Calculations on the etch step *Hf + *OH + HBr(g) → *Hf-Br + H2O(g) (HBr turning OH into H2O) on aminated monoclinic HfO2(001), with 3.8 bridging NH2 and 3.8 bridging OH per nm² (1.06 nm² cell) with transition-state theory on ωB97M-V//r2SCAN+rVV10 (remark: not checked against measurements; a lower path may exist; the products lie above the transition state; the surface is metastable, as it has a lower form) yield a log10 of the rate of passing over the activation barrier in s⁻¹ per available site, gas reactant at 1 Torr, 25 °C of 3.7, a log10 of the rate of passing over the activation barrier in s⁻¹ per available site, gas reactant at 1 Torr, 250 °C of 3.1, a log10 of the rate of passing over the activation barrier in s⁻¹ per available site, gas reactant at 1 Torr, 600 °C of 2.9, a base-10 logarithm of the forward rate constant in s⁻¹ at 25 °C, with the adsorbed state as the initial state of 10.4 and a base-10 logarithm of the forward rate constant in s⁻¹ at 250 °C, with the adsorbed state as the initial state of 11.2. With r2SCAN-D4//ωB97X-D3(BJ), we obtain for dissociative electron attachment to gas-phase Pd(OH)2 producing Pd(OH)⁻ and OH (remark: not checked against measurements) a thermochemical threshold Eth(0 K) of 1.44 eV. With PBEsol + Boltzmann transport with a constant mean free path, we obtain for CsCl-type RuSc (cell and coordinates from the r²SCAN meta-GGA) (remark: not checked against measurements) a transverse orbital magnetoresistance ratio averaged over three axes for field times mean free path of 100 T nm of 0.71 %, a transverse orbital magnetoresistance ratio averaged over three axes for field times mean free path of 1000 T nm of 21 %, an orbital Δρ/ρ (B ∥ I, three-axis average, Bℓ = 100 T nm) of 0.20 % and an orbital Δρ/ρ (B ∥ I, three-axis average, Bℓ = 1000 T nm) of 6.3 %. With DD-PBE0 on HSE06 geometries, we obtain for Mg on Al's site next to interstitial H in alpha-Al2O3 (space group R-3c) (charge +1, spin 1/2, about C1 symmetry, nucleus: Al with 6 O at 1.83 to 1.99 Å, 1.88 Å from the atom with the most spin) (remark: this charge is never the stable one; the isotropic part lacks core polarization) a ²⁷Al isotropic hyperfine coupling constant of -24.5 MHz and a b(²⁷Al) = (A∥ − A_iso)/2 of 1.18 MHz. With HSE06 ΔSCF on r2SCAN+rVV10 geometries, we obtain for an O atom (in O4Ru; bonded to Ru; accepting an H bond from O; one of 2 alike) of reacted RuO4 (turned into CH3O4Ru (with CH3 from the slab, on Si)) on (101) surface of α-cristobalite SiO2 bearing 2.4 trimethylsiloxy and 2.4 OH groups per square nanometer (adsorbed at an areal density of 0.61/nm²) (remark: not checked against measurements; one of several forms of this termination; other products may be lower; less sure, as electrons probably drifted into a level that the hole pulls down) an O 1s binding energy shift relative to O bonded to Ru in gas-phase RuO4 of -2.38 eV. Calculations on Ruddlesden-Popper-type Sr3Ti2O7 in which Sr is partly replaced by La and Na (1 and 1, respectively, per 2 formula units) (lowest arrangement found, stress-free, space group P1, the ideal Ruddlesden-Popper cell's axes a ≤ b, single domain at 0 K and fixed strain) with LDA (remark: the same calculation in r2SCAN+rVV10 missed its lab check; the cell is polar, so this may be a frozen ferroelectric's response) yield an average static permittivity ⟨εs⟩ of 69.2, an εa(0) of 97.2, a static dielectric constant along b of 89.4 and a c-axis static dielectric constant of 21.1. With RPBE//rev-vdW-DF2, we obtain for the reaction cyclo[CH(Si)CHCHCHCH]* → (Cp)* + Si* on Si-terminated TaSi2(10-12) (remark: not checked against measurements) a reaction energy relative to isolated adsorbed species, without coadsorbate interactions of 0.22 eV. With PBE0-D3(BJ), we obtain for the gas-phase reaction La(OtBu)3 → La(OH)(OtBu)2 + Me2C=CH2 a magnitude of the imaginary vibrational frequency at the first-order saddle point of 1237 1/cm, a r‡(C···H), breaking of 1.622 Å, a r‡(O···C), breaking of 1.632 Å and a r‡(O···H), forming of 1.096 Å. Calculations on cobalt(II,III) oxide (Co3O4) (space group No. 227) with optB88-vdW//rev-vdW-DF2 (remark: not checked against measurements; open d shells are described poorly without a U) yield a formation enthalpy of -1.3 eV atom⁻¹. In the lab, it shows a formation enthalpy of -892 kJ/mol (298 K, thermochemical tables). With r2SCAN+rVV10, we obtain for wurtzite Al0.75Sc0.25N co-doped with Zn (8.33% of cation sites) and Si (8.33% of cation sites) (zero stress, one Al28Sc12Si4Zn4N48 SQS supercell, best unconstrained minimum-energy path found for switching 48 f.u.) (remark: not checked against measurements) a transition-state energy for polarization switching, relative to the initial polar state of 69.1 meV per formula unit. With harmonic free energies on r2SCAN+rVV10//rev-vdW-DF2, we obtain for an overlayer of CO on Si-terminated HfSi(210) (b < c < a setting) (supercell area of 1.07 nm²) (remark: not checked against measurements; rough, and ignores reactions) an equilibrium coverage at 200 °C and 10 Pa CO of 5.6 per nm², an equilibrium coverage at 300 °C and 10 Pa CO of 5.6 per nm² and an equilibrium coverage at 400 °C and 10 Pa CO of 0.0 per nm². Calculations on P on Dy's site in Dy2O3 (space group Ia-3) (on the 8a site with 6 O neighbours at a mean 2.28 Å) with DD-RSH-CAM yield a nearest-neighbor P-O distance (charge state +2) of 1.52 Å, an off-center distance of the P dopant, charge state +2 of 0.70 Å, a nearest-neighbor P-O distance (charge state 0) of 1.63 Å and an off-center distance of the P dopant, charge state 0 of 0.58 Å. Calculations on an isolated pair of neutral Cl and Fe atoms (lowest electronic state found, spin-unrestricted) with scalar-relativistic Hartree-Fock (remark: unlike r2SCAN's) yield a N↑ − N↓ at 1.5 Å separation of 5, a N↑ − N↓ at 1.6 Å separation of 5 and a N↑ − N↓ at 1.8 Å separation of 5. Calculations on single Ti adatom on a free-standing pristine InSe monolayer with rev-vdW-DF2 on r2SCAN+rVV10 geometries (remark: the same calculation in r2SCAN+rVV10 missed its lab check; the highest hop lies on one face, not in the crossing) yield an energy at the penetration transition state, referenced to the free atom of -2.07 eV. With B2GP-PLYP-D3(BJ)//ωB97X-D3(BJ), we obtain for the gas-phase dissociative electron attachment e⁻ + (SiMeCl2)2 → SiMeCl2⁻ + SiMeCl2 (parent molecule: 1,1,2,2-tetrachloro-1,2-dimethyldisilane) (remark: not checked against measurements) a thermochemical threshold Eth(0 K) of 1.25 eV. Calculations on the silicon adatom on the mixed rhodium–silicon termination of MnP-type RhSi(101) (surface atoms repositioned to the most stable arrangement identified in the cell of the ideal termination) with r²SCAN (remark: not checked against measurements) yield an effective formation energy E_f,eff at T = 300 °C, referenced to the stoichiometric bulk of 1.00 eV. With RPBE//rev-vdW-DF2, we obtain for CCCH(O)O* dissociation into HCOO* and C2* on Mo(321) an ETS − EIS, with the adsorbed reactant as initial state of 0.30 eV. Calculations on the etch step HF(g) → F (on 1 Mg) + H (on 1 O) (HF splitting its H-F bond, starting over Mg and O) on MgO(100) (clean surface) (cell area 1.41 nm²) with r2SCAN+rVV10 (remark: charges from the smooth valence density) yield a total Bader charge Q of the gas-derived atoms in the adsorbed-product structure of -0.17 e. Calculations on the surface reaction TaF5(ads) + AlCl2(ads) → TaF4(ads) + AlCl2F(ads) on Al-terminated Al3Ta(110) with optB88-vdW//rev-vdW-DF2 (remark: the same calculation in rev-vdW-DF2 missed its lab check) yield an E_act vs. separately adsorbed reactants of 0.06 eV. Calculations on Ruddlesden-Popper Sr2TiO4 with 2 Sn for Ti in 4 formula units (lowest arrangement found, stress-free, space group Cmmm) with r2SCAN+rVV10 (remark: not checked against measurements; its symmetry isn't settled) yield a mean distance between strontium and its coordinating neighbours of 2.686 Å, a shortest bond distance involving strontium of 2.408 Å, an effective coordination number (ECoN) of Sr of 8.4, a maximum Sr displacement from the ideal position of 0.06 Å, a mean distance between tin and its coordinating neighbours of 2.036 Å and a shortest bond distance involving tin of 2.025 Å. With PBE0-D3(BJ)//ωB97X-D3(BJ), we obtain for the gas-phase ion-pair formation e⁻ + GaMe2(AsH3) → GaMe2⁻ + AsH3⁺ + e⁻ (remark: not checked against measurements) a thermochemical threshold Eth(0 K) of 9.08 eV. With scalar-relativistic MP2, we obtain for a pair of neutral Nb and Sn atoms in vacuum (head-on approach along the lowest potential curve found, at the stated c.m. energy) (remark: not checked against measurements) an internuclear separation at closest approach for E = 1 eV of 2.050 Å, an internuclear separation at closest approach for E = 3 eV of 1.957 Å, an internuclear separation at closest approach for E = 10 eV of 1.750 Å, an internuclear separation at closest approach for E = 30 eV of 1.504 Å and an internuclear separation at closest approach for E = 100 eV of 1.211 Å. With r²SCAN, we obtain for an O atom (bonded to 1 In and 2 Ga; 3.01 Å from the defect) at an O vacancy holding one H (charge -1; as H on metal; the missing O was bonded to 1 In and 2 Ga; nearest metals Ga at 1.4 Å, In at 1.9 Å, Ga at 2.1 Å, In at 3.4 Å and Ga at 3.5 Å) in a-In–Ga–Zn–O with cation ratio In:Ga:Zn = 1:4:1 (remark: not checked against measurements; a learned potential made the glass; metals trap two of the electrons, and in HSE06 such forms are almost never as stable as charge +1; without the cell's charged background, about 0.2 eV higher per unit of positive charge; with the core hole its sign may differ) an O 1s BE shift (initial state only) vs. mean O BE of the defect-free film of -0.34 eV and an O 1s binding energy shift in the initial-state approximation, relative to the same atom without the defect of -0.37 eV. With HSE06 on r2SCAN geometries, we obtain for an O atom (bonded to 2 In and 1 Ga; 2.84 Å from the defect) at interstitial H (charge +1; as a hydroxyl; nearest metals Ga at 2.4 Å, Ga at 2.6 Å, Zn at 2.6 Å, Zn at 2.9 Å and Ga at 3.0 Å) in amorphous InGaZnO4 with a low mass density of 5.53 g cm⁻³ (remark: such values missed their lab check; a learned potential made the glass) a C_Q(¹⁷O) of 4.59 MHz. Calculations on the reaction Si-H* + MoCl5 → Si-Cl* + MoHCl4 (ligand's swap with surface hydrogen) on H-passivated Si(100)-(2×1), each dimer atom bonded to one H (1.18 nm² supercell) with r2SCAN+rVV10 (remark: not checked against measurements) yield an Ea from the adsorbed state of 0.69 eV, a transition state energy with respect to the isolated reactants of -0.05 eV, an Eb,rev referenced to the adsorbed products of 0.56 eV and an energetic span of the reaction path, desorption included (largest rise from any state to a later one) of 0.69 eV. Calculations on F⁻-induced Si–C bond scission in the SiCN model cluster Si(NH2)3-CH2SiH3 in water (3 extra explicit H2O, [etchant] = 1 M, associative pathway) with ωB97M-V/C-PCM//B3LYP-D4 (remark: this method missed its lab check) yield an activation free energy at 25 °C (largest rise from the reactants or any earlier minimum) of 147.6 kJ/mol and a log10(k_Eyring/s⁻¹) per bond at 25 °C with 1 mol/L etchant of -13.1. With ωB97X-D3(BJ), we obtain for the vapor-phase conversion of RhCl(PF3) into RhH(SiHCl2)Cl(PF3) via SiH2Cl2 oxidative addition a transition-state entropy at 298 K and 1 bar (relative to the separated reactants, triplet path, step 2 of 2) of -159.4 J/(mol K) and a zero-point contribution to the transition-state enthalpy (relative to the separated reactants, triplet path, step 2 of 2) of -5.7 kJ/mol. Calculations on the band of the bend of NH bonded to two Si (2 modes per cell) at the reacting site after the step N-H* + SiH3(NiPr2) → N-SiH3* + HNiPr2 on β-Si3N4(0001) with NH2 and NH coverages of 6.0 and 6.0 nm⁻² (1.5 nm² surface cell) with r2SCAN+rVV10 (remark: not checked against measurements; the product may have lower forms) yield a per-cell infrared absorption intensity for light polarized normal to the surface of 92 km/mol. Calculations on the formation of [Sn(OH)(H2O)3]⁺(aq) from [Sn(H2O)5]²⁺(aq) with release of H⁺ and H2O into solution with PBE0-D3(BJ)/SMD//B3LYP-D4 with no outer waters and a literature proton hydration energy (remark: the same calculation in ωB97M-V/SMD missed its lab check; the method's mean absolute error on like measurements is 4.1 log units) yield a −log₁₀ Ka (T = 25 °C) of -0.1. Calculations on the reaction Si-Si + H2 → Si-H + H-Si of one molecule with one Si-Si bond in a-SiC:H with 42 at.% H (modeled as Si40C44H60) (at one 2.4 Å bond picked as typical, with the attacked Si bonded to 3 C and 1 Si, and the leaving Si to 1 H, 1 C and 2 Si at angles of 106°, 107° and 115° to the bond) with r2SCAN on r2SCAN+rVV10 geometries (remark: the same calculation in r2SCAN+rVV10 missed its lab check on reaction energies; the glass is a bond-switching model) yield an energy of reaction from the separated gas molecule and glass, negative when energetically favored of 0.95 eV. Calculations on the coherent twin interface on the (111) plane in indium antimonide (InSb) (space group No. 216) (rotational twin, εzz = +3% (z normal to the twin plane), with the work term at that fixed stress included) with LDA on r2SCAN geometries yield an electron potential energy discontinuity at the fault, positive if higher on the cation-face side of -0.006 eV. Calculations on BH2OC(CH3)(CHC(CH3)(O))* → acac* + BH2* on Ru(10-15) (acac: acetylacetonate) with harmonic transition-state theory on rev-vdW-DF2 (remark: this method missed its lab check on barriers) yield a log10(kf/s⁻¹) at 200 °C of 6.7, a log10(kf/s⁻¹) at 300 °C of 8.0, a log10(kf/s⁻¹) at 400 °C of 8.9, a log10 of the reverse rate constant in s⁻¹ at 300 °C, per site at unit coverages of 4.3 and a log10 of the reaction probability per gas-surface collision at 300 °C of 0.0.